Computed values

Formula  Space group  System  Theory  Result  measured
Ag3Co2Cl10  R-3, no. 148  -  r2SCAN+U  volume 30.0 Å³ per atom  -
Ba3Mn2Fe2O8  P1, no. 1  -  a learned potential, which relaxed it where DFT didn't  volume, as a learned potential alone relaxes it 15.64 Å³ per atom; formation energy, as a learned potential alone relaxes it -2.305 eV per atom; energy above rivals, as a learned potential alone relaxes it 56 meV per atom  -
Ti4Co7Si4  P-43m, no. 215  -  r2SCAN meta-GGA  formation energy -0.67 eV per atom  -
SrCoIn4Sn  P4/mmm, no. 123  spin-unpolarized  r2SCAN meta-GGA  bulk modulus 58 GPa  -
KVSe2  Immm, no. 71  -  r2SCAN+rVV10  density 3.54 g/cm³; energy above competing phases 100 meV/atom; cohesive energy 3.91 eV/atom  -
Th2(CN2)N2  P-1  no spin  r2SCAN meta-GGA  shear modulus 49 GPa; Young's modulus 130 GPa  -
LiGdW2O8  P2/c, no. 13  -  HSE06 hybrid DFT  largest atomic moment 6.87 μB; magnetisation 0.00 T; lead of parallel spins over the best other order -1 meV per magnetic atom  -
YCu2  P6/mmm, no. 191  (0001) face  r2SCAN meta-GGA  surface energy 1.34 J/m²  -
CsBaPtAu  F-43m, no. 216  -  r2SCAN meta-GGA  formation energy -0.42 eV per atom  -
H3B7O9  C2, no. 5  -  DFT (PBE)  volume 27.4 Å³ per atom  -
Li3AgB2  P3m1, no. 156  -  r2SCAN meta-GGA  bulk modulus 44 GPa  -
GaO(OH)  Pca21, no. 29  -  r2SCAN meta-GGA  formation energy -1.70 eV per atom  GaO(OH) (Pnma): formation enthalpy -705.1 kJ/mol (powder, from solubility measurements and heat-capacity entropy)
Li2Mn2Hg13O3  Pm, no. 6  -  r2SCAN meta-GGA  largest atomic moment 3.88 μB; magnetisation 0.01 T; size of the spin polarisation at Fermi level 16 %; lead of parallel spins over the best other order -97 meV per magnetic atom  -
InSe  P21/c, no. 14  -  vdW-DF3-opt2  density 6.08 g/cm³; energy above competing phases 71 meV/atom  InSe (phase not stated): density 5.55 g/cm³
SrRuSiO5  C2/c  -  r2SCAN meta-GGA  density 5.02 g/cm³; cohesive energy 5.82 eV/atom  -
LiLaO2  P3m1, no. 156  -  r2SCAN+rVV10  net magnetic moment 0.00 μB per atom  -
monoclinic AgO  -  -  HSE06 hybrid DFT  calculated band gap 1.07 eV  band gap 1.1 eV (upper end of a quoted experimental range)
Ta3PdH3  Pmma, no. 51  -  DFT (PBE)  calculated band gap 0.00 eV  -
Sc2AlC2Cl  R3m  -  HSE06 hybrid DFT  calculated least direct gap 1.65 eV  -
Mn6Ir2N  P4/mmm  -  r2SCAN meta-GGA  density 10.35 g/cm³; cohesive energy 4.71 eV/atom  -
Ba3Ce4O9  R3, no. 146  -  r2SCAN meta-GGA  formation energy -3.31 eV per atom  -
CsGaH2  Cmcm, no. 63  -  r2SCAN meta-GGA  density 3.77 g/cm³; energy above competing phases 18 meV/atom; cohesive energy 2.36 eV/atom  -
CaS2O7  P21  -  G0W0 from r2SCAN  least direct gap by G0W0 from r2SCAN 9.88 eV; excess of the least direct gap over the band gap by G0W0 from r2SCAN 0.02 eV  -
ZnPtO3  R-3, no. 148  -  HSE06 hybrid DFT  calculated band gap 3.31 eV  -
CsFeO2  I-42d, no. 122  -  r2SCAN+U fit to orders, Monte Carlo  Néel temperature by the fit to orders 844 K  -
Cs2CuAuSe6  C2, no. 5  gap: HSE06, wavelength: 589, thickness: 500  an independent-particle absorption spectrum (r2SCAN+rVV10, shifted to HSE06's gap)  calculated height of the onset of absorption above the band gap 0.27 eV; spread of the onset of absorption between polarisations 0.25 eV; absorption coefficient at 589 nm 12.77 per μm; limiting solar efficiency of a film 500 nm thick 23.8 %; refractive index at 589 nm 3.33; birefringence at 589 nm 1.278  -
NaSrP  P-62m, no. 189  -  HSEsol  calculated least direct gap 2.00 eV; density 3.18 g/cm³; energy above competing phases -75 meV/atom  -
cubic KAlO2  -  -  r2SCAN meta-GGA  electronic permittivity by r2SCAN 2.49  -
LiLuO2  P3m1, no. 156  -  r2SCANh  formation energy -3.14 eV per atom  -
Ti3Fe3BeSi2  P-62m, no. 189  -  DFT (PBE)  volume 12.4 Å³ per atom  -
KRh4Zn2P2  P4/mmm  -  r2SCAN meta-GGA  formation energy -0.63 eV per atom  -
Rb2RaSiS4  I-42m  -  r2SCAN meta-GGA  electronic permittivity by r2SCAN 3.86  -